When SrTiO3 (strontium titanate) (space group P4/mbm) (under biaxial strain of -1.6% in the (110) plane) is calculated with PBEsol, the V/N is 11.6 A^3/atom. Measurements on unstrained SrTiO3 (Pm-3m) find a volume of 11.91 Å³/atom (diffraction).